At the r²SCAN level, YFeNi₄ [Cmmm, #65] shows a shear modulus of 74.4 GPa, a Young's modulus of 193 GPa, a Poisson ratio of 0.29, a density of 7.71 g/cm³, a hydrostatic bulk modulus of 155 GPa and a universal anisotropy index of 0.15.

At the r²SCAN level, WMn₄Al₃ [P4/mmm, #123] shows a shear modulus of 103 GPa, a Young's modulus of 251 GPa, a Poisson ratio of 0.21, a density of 7.61 g/cm³, a hydrostatic bulk modulus of 143 GPa and a universal anisotropy index of 0.53.

At the r²SCAN level, SrRuRhGe₂ [I-4m2, #119] shows a shear modulus of 59.9 GPa, a Young's modulus of 147 GPa, a Poisson ratio of 0.23, a density of 7.58 g/cm³, a hydrostatic bulk modulus of 85.0 GPa and a universal anisotropy index of 0.48.

According to r²SCAN, CrVO4-type indium phosphate has a shear modulus of 57.9 GPa, a Young's modulus of 146 GPa, a Poisson ratio of 0.26, a density of 4.78 g/cm³, a hydrostatic bulk modulus of 94.2 GPa and a universal anisotropy index of 0.44. Measurements on it find a density of 4.91 g/cm³ (orthorhombic, calculated from lattice parameters) and a bulk modulus of 97 GPa (powder, synchrotron XRD in a diamond anvil cell).

At the r2SCAN+rVV10 level, PdTeSe₃ [P-1, #2] shows a shear modulus of 13.7 GPa, a Young's modulus of 34.6 GPa, a Poisson ratio of 0.27, a density of 5.83 g/cm³, a hydrostatic bulk modulus of 21.7 GPa and a universal anisotropy index of 4.6.

At the r²SCAN level, Sc₆AgTe₂ [Pnma, #62] shows a shear modulus of 39.4 GPa, a Young's modulus of 99.8 GPa, a Poisson ratio of 0.27, a density of 4.95 g/cm³, a hydrostatic bulk modulus of 71.2 GPa and a universal anisotropy index of 0.25.

According to r²SCAN, Al₂CrS₄ [Imma, #74] has a shear modulus of 42.7 GPa, a Young's modulus of 111 GPa, a Poisson ratio of 0.30, a density of 3.05 g/cm³, a hydrostatic bulk modulus of 90.0 GPa and a universal anisotropy index of 0.68. When Al2CrS4 (spinel, Fd-3m) is measured, the density is 3.19 g/cm³ (X-ray density).

At the r²SCAN level, ScTiIn2 [P4/mmm] shows a shear modulus of 56.3 GPa, a Young's modulus of 138 GPa, a Poisson ratio of 0.22, a density of 6.43 g/cm³, a hydrostatic bulk modulus of 82.1 GPa and a universal anisotropy index of 0.33.

At the r2SCAN+rVV10 level, NbBSe [R-3m, #166] shows a shear modulus of 51.3 GPa, a Young's modulus of 126 GPa, a Poisson ratio of 0.23, a density of 6.68 g/cm³, a hydrostatic bulk modulus of 60.8 GPa and a universal anisotropy index of 4.9.

At the r2SCAN+rVV10 level, Mg2Cd3Se5 [I-4m2] shows a shear modulus of 15.4 GPa, a Young's modulus of 42.1 GPa, a Poisson ratio of 0.37, a density of 4.73 g/cm³, a hydrostatic bulk modulus of 52.5 GPa and a universal anisotropy index of 1.3.

According to r²SCAN, Ca₅Si₃F [I4/mcm, #140] has a shear modulus of 36.3 GPa, a Young's modulus of 87.4 GPa, a Poisson ratio of 0.20, a density of 2.36 g/cm³, a hydrostatic bulk modulus of 49.2 GPa and a universal anisotropy index of 0.11.

At the r2SCAN+rVV10 level, RbCuSe₄ [P2₁2₁2₁, #19] shows a shear modulus of 13.7 GPa, a Young's modulus of 33.8 GPa, a Poisson ratio of 0.23, a density of 4.85 g/cm³, a hydrostatic bulk modulus of 19.8 GPa and a universal anisotropy index of 1.1.

At the r²SCAN level, V₆IrSb [Pm-3, #200] shows a shear modulus of 95.8 GPa, a Young's modulus of 250 GPa, a Poisson ratio of 0.30, a density of 9.08 g/cm³, a hydrostatic bulk modulus of 213 GPa and a universal anisotropy index of 0.25.

At the r2SCAN+rVV10 level, B1 lead selenide shows a shear modulus of 30.6 GPa, a Young's modulus of 77.3 GPa, a Poisson ratio of 0.26, a density of 8.22 g/cm³, a hydrostatic bulk modulus of 54.6 GPa and a universal anisotropy index of 2.2. Experiment gives it a shear modulus of 25.3 GPa (300 K, from measured sound speeds, ultrasonic pulse-echo), a Young's modulus of 66.9 GPa (clausthalite), a Poisson's ratio of 0.291 (isotropic average of measured elastic constants), a density of 8.28 g/cm³ (clausthalite, calculated from X-ray cell) and a bulk modulus of 47.9 GPa (rock salt, 298 K, high-pressure neutron powder diffraction).

At the r²SCAN level, ScHf₂CuAu₂Zn₃ [Amm2, #38] shows a shear modulus of 39.2 GPa, a Young's modulus of 107 GPa, a Poisson ratio of 0.36, a density of 11.3 g/cm³, a hydrostatic bulk modulus of 127 GPa and a universal anisotropy index of 7.4.

According to r2SCAN+rVV10, RbFeSe2 [C2/c] has a shear modulus of 9.3 GPa, a Young's modulus of 24.3 GPa, a Poisson ratio of 0.30, a density of 4.28 g/cm³, a hydrostatic bulk modulus of 19.3 GPa and a universal anisotropy index of 4.4.

According to r²SCAN, potassium dihydrogen phosphate [P2₁/c, #14] has a shear modulus of 13.6 GPa, a Young's modulus of 34.9 GPa, a Poisson ratio of 0.28, a density of 2.35 g/cm³, a hydrostatic bulk modulus of 25.2 GPa and a universal anisotropy index of 1.4. Measurements on KH2PO4 (I-42d) find a Poisson's ratio of 0.23 (single crystal). Measurements on KH2PO4 (phase not stated) find a density of 2.338 g/cm³ (tetragonal). Measurements on KH2PO4 (tetragonal, I-42d) find a bulk modulus of 27 GPa (298 K, Reuss value from single-crystal elastic constants).

According to r²SCAN, Au₆Zn₈Sn [R-3, #148] has a shear modulus of 23.8 GPa, a Young's modulus of 66.5 GPa, a Poisson ratio of 0.39, a density of 11.3 g/cm³, a hydrostatic bulk modulus of 104 GPa and a universal anisotropy index of 0.48.

According to r²SCAN, Sn2ClF3 [P213] has a shear modulus of 8.9 GPa, a Young's modulus of 23.4 GPa, a Poisson ratio of 0.31, a density of 4.57 g/cm³, a hydrostatic bulk modulus of 21.1 GPa and a universal anisotropy index of 0.16.

According to r²SCAN, LaAuO2 [Immm] has a shear modulus of 27.1 GPa, a Young's modulus of 73.5 GPa, a Poisson ratio of 0.36, a density of 8.16 g/cm³, a hydrostatic bulk modulus of 77.8 GPa and a universal anisotropy index of 2.1.

According to r²SCAN, Nb₂RuPtSn₂ [I-42d, #122] has a shear modulus of 69.9 GPa, a Young's modulus of 185 GPa, a Poisson ratio of 0.32, a density of 9.98 g/cm³, a hydrostatic bulk modulus of 173 GPa and a universal anisotropy index of 0.01.

According to r²SCAN, La₄MgPd [F-43m, #216] has a shear modulus of 17.1 GPa, a Young's modulus of 45.0 GPa, a Poisson ratio of 0.31, a density of 5.93 g/cm³, a hydrostatic bulk modulus of 40.1 GPa and a universal anisotropy index of 0.05.

According to r²SCAN, Pd₆CuIn₅ [Immm, #71] has a shear modulus of 30.9 GPa, a Young's modulus of 86.1 GPa, a Poisson ratio of 0.40, a density of 10.5 g/cm³, a hydrostatic bulk modulus of 137 GPa and a universal anisotropy index of 5.3.

At the r²SCAN level, HfPd [Pm-3m, #221] shows a shear modulus of 28.5 GPa, a Young's modulus of 80.9 GPa, a Poisson ratio of 0.42, a density of 13.1 g/cm³, a hydrostatic bulk modulus of 163 GPa and a universal anisotropy index of 1.2.